r²SCAN with the gap of HSE06, with independent particles predicts that cubic NaBi2TaO6 [No. 205] has an extinction coefficient κ of the film at a wavelength of 193 nm of 1.42 and a film n at 193 nm of 2.48.
DFT (r2SCAN) gives the (130) face of orthorhombic Y3SiSe2 [No. 71] a surface energy of 0.7 J/m².
DFT (r2SCAN) gives monoclinic Sc17Ti18N36 [No. 12] a formation energy of -2.0 eV per atom.
DFT (r2SCAN) predicts that MoSiC2 [P63mc] has a density of 5.95 g cm⁻³, a cohesive energy of 6.24 eV per atom and a density of states at the Fermi level of 0.011 per eV per atom.
r²SCAN+rVV10 predicts that monoclinic Sr2AuO3 [No. 12] has a density of 7.29 g cm⁻³, an E_compound − E_competing phases of 73 meV per atom and a cohesive energy of 4.83 eV per atom.
r²SCAN+D4 gives orthorhombic HfO(SeO3) [No. 62] a net spin moment of 0.0 Bohr magnetons per atom.
Boltzmann equation in r²SCAN gives tetragonal ordered PbSe0.2S0.8 [No. 87] (temperature: 300) a mean ratio of phonon line width to phonon frequency at 300 K (DFT-BTE, r2SCAN) of 15.01 %.
DFT (r2SCAN) gives the (001) face of monoclinic SrPt2Ge2 [No. 14] a surface energy of 0.9 J/m².
DFT (r2SCAN) predicts that orthorhombic AlBO3 [No. 63] has a bulk modulus B of 195 GPa. Experiment gives AlBO3 (R-3c) a bulk modulus of 207.2 GPa (synchrotron powder XRD in a diamond anvil cell at room temperature).
DFT (r2SCAN) gives orthorhombic Sc2O3 [No. 60] a net spin moment of 0.0 Bohr magnetons per atom.
G0W0 with spin-orbit coupling predicts that rhombohedral YBiO3 [No. 148] has a calculated energy band gap of 5.0 eV. In experiments on YBiO3 (defective fluorite-type cubic, Fm-3m), the smallest direct gap is 3.6 eV (film, spectroscopic ellipsometry and optical transmission).
r²SCAN+U gives monoclinic Gd3Ni2TaO9 [No. 14] (remark: the magnetic order is undecided) a net spin moment of 0.0 Bohr magnetons per atom.
r²SCAN+U+rVV10 predicts that orthorhombic MgNiGeO4 [No. 74] has a modulus of rigidity of 101 GPa and an elastic modulus (E) of 258 GPa.
Boltzmann equation in the hybrid HSE06 predicts that tetragonal ZnAl2SnN4 [No. 121] (temperature: 300, grain: 20) has a mean phonon thermal conductivity at 300 K from Boltzmann transport with the HSE06 hybrid functional of 80.65 W/m-K, a smallest principal value of the HSE06 BTE lattice thermal conductivity tensor at 300 K of 65.03 W/m-K, a ratio of maximum to minimum directional lattice thermal conductivity at 300 K from the Boltzmann transport equation with HSE06 of 1.36, a mean frequency-normalised phonon linewidth at 300 K from HSE06 Boltzmann transport of 0.50 %, a κC/(κP + κC) at 300 K (phonon BTE, HSE06) of 0.20 % and an average lattice thermal conductivity at 300 K for a grain size of 20 nm (HSE06) of 11.5 W/m-K.
DFT (r2SCAN) gives rhombohedral Ho2Rh3Ge [No. 166] a net transport spin polarization along the majority-spin direction of 0.00 %, an ωp,min over all directions of 3.51 eV, an intraband plasma frequency maximised over crystal directions of 5.87 eV, a ρλ figure of merit of 13.4 10⁻¹⁶ Ω m², a ρ0λ along the optimal transport axis of 7.9 10⁻¹⁶ Ω m² and a ρ0λ along the worst transport axis of 20.5 10⁻¹⁶ Ω m².
DFT (r2SCAN) gives trigonal Co2Ga3 [No. 164] a density of 8.06 g cm⁻³, an E_compound − E_competing phases of 33 meV per atom, a cohesive energy of 3.76 eV per atom and a density of states at the Fermi level of 0.62 per eV per atom.